DFT results

| Crystal | Symmetry | System | Functional | Volume per atom [Å^3/atom] | experiment |
|---|---|---|---|---|---|
| Li5PO | C2/m | - | r2SCAN+rVV10 | 11.6 | - |
| lithium thallium tantalum sulfide (LiTl2TaS4) | I-4 | - | DFT (PBE) | 28.1 | - |
| sodium manganese chromium oxide (NaMn2CrO6) | C2/c | - | r2SCAN+U | 12.2 | - |
| lithium neodymium lutetium sulfide (Li3Nd2LuS6) | P-3m1 | - | r2SCAN meta-GGA | 21.3 | - |
| NaSb | I41/acd | - | HSE06 hybrid DFT | 30.0 | NaSb (P21/c): volume 29.80 Å³/atom (diffraction) |
| ordered BaRh2As1.5P0.5 | P4mm | - | r2SCAN meta-GGA | 21.0 | - |
| Be3SiB2 | I-42d | - | r2SCAN+rVV10 | 8.6 | - |
| lanthanum nickel oxide (La4Ni2O9) | C222 | - | r2SCAN meta-GGA | 12.7 | - |
| CaUIr2 intermetallic | R-3m | - | DFT (PBE) | 22.2 | - |
| LaWN3 | R3c | - | DFT (PBE) | 13.1 | - |
| bismuth oxide (Bi6O11) | C2 | NM calculation | r2SCAN meta-GGA | 15.6 | - |
| radium manganese chromium oxide (RaMnCrO4) | Cc | - | r2SCAN meta-GGA | 16.9 | - |
| ordered Cs0.5Rb1.5Te | P2_1/m | - | r2SCAN meta-GGA | 48.1 | - |
| tantalum fluoride (TaF5) | I4/m | - | r2SCAN+rVV10 | 13.2 | TaF5 (C2/m): volume 14.23 Å³/atom (diffraction) |
| potassium iron vanadium oxide (K2FeVO5) | C2 | - | r2SCAN+U | 17.5 | - |
| Mn2O3 | R-3 | - | DFT (PBE) | 10.1 | Mn2O3 (Ia-3): volume 10.43 Å³/atom (diffraction) |
| manganese antimonide (Mn3Sb) | Cmcm | - | r2SCAN meta-GGA | 18.1 | - |
| Sr2PdTeO6 | P2_1/c | - | r2SCAN meta-GGA | 13.4 | - |
| lead oxide (PbO2) | P4_2/nmc | - | DFT (PBE) | 13.7 | PbO2 (P42/mnm): volume 13.87 Å³/atom (diffraction) |
| RbBF4 | F-43m | - | DFT (PBE) | 36.5 | RbBF4 (Pnma): volume 15.61 Å³/atom (diffraction) |
| thallium gallium phosphide (TlGa4P5) | I-4 | - | r2SCAN+rVV10 | 21.3 | - |
| α-Sm | R-3m | - | optB86b-vdW | 32.4 | volume 33.12 Å³/atom (diffraction) |
| ZrNi2Cu intermetallic | Pmmn | - | r2SCAN meta-GGA | 13.3 | - |
| Fe5Ti3O12 | P1 | - | r2SCAN+U | 10.5 | - |